Calculated properties

Calculations on FeB-type MnB (space group Pnma) with HSE06+D3 yield a mean atomic volume of 8.9 Å3/atom. Experiment gives MnB (Pnma) a volume of 8.59 Å³/atom (300 K, diffraction).
Calculations on CsBi3Se5 (space group Pnma) with DFT-HSE06 yield a heat of formation of -0.62 eV/atom.
Calculations on hübnerite (MnWO4) with vdW-DF-cx yield a bulk modulus K of 132 GPa. Experiment gives MnWO4 (P2/c) a bulk modulus of 131 GPa (single crystal, high-pressure single-crystal diffraction of Macavei and Schulz).
With optB86b-vdW, we obtain for siderite (FeCO3) (remark: in its own antiferromagnetic order) a magnetic moment of 0.00 Bohr magnetons per atom.
Calculations on hcp Lu with DFT-r2SCAN yield a mean atomic volume of 29.6 Å3/atom. In experiments on Lu (P63/mmc), the volume is 29.69 Å³/atom (diffraction).
With r²SCAN+D4, we obtain for Pb3(B3O7)(NO3) (space group Pnma) a cell length a of 10.317 Å, a unit-cell edge length b of 7.951 Å and a c-axis lattice parameter of 11.115 Å. Experiment gives it a = 10.348, b = 7.891, c = 11.212 Å (293 K, diffraction, on the paper's own axes).
Calculations on inverse spinel NiFe2O4 (space group Imma) with r²SCAN+U yield a spin moment per Ni atom of 1.65 μB and a spin moment per Fe atom of 3.96 μB. Experiment gives NiFe2O4 (Fd-3m) an ordered moment of 2.22 μB (for Ni, octahedral site, neutron diffraction) and an ordered moment of 4.73 μB (for Fe, octahedral site, neutron diffraction).
Calculations on RbInS2 (space group C2/c) with revPBE yield a heat of formation of -0.93 eV/atom.
With DFT-HSE06, we obtain for β-NaFeO2-type LiInS2 a calculated smallest direct gap of 3.34 eV. As measured, LiInS2 (Pna21) has a band gap of 3.57 eV (orthorhombic).
With BEEF-vdW, we obtain for PtCu3 (space group Pm-3m) a cell length a of 3.761 Å. In the lab, PtCu3 (Pm-3m) shows a = 3.682 Å (ordered Cu3Au type).
Calculations on W5B21 (space group P63/m) with vdW-DF3-opt2 yield a cell length a of 8.973 Å and a c-axis lattice parameter of 6.353 Å.
Calculations on BaV6O11 (space group P63/mmc) with RPBE yield a magnetic moment of 0.56 Bohr magnetons per atom.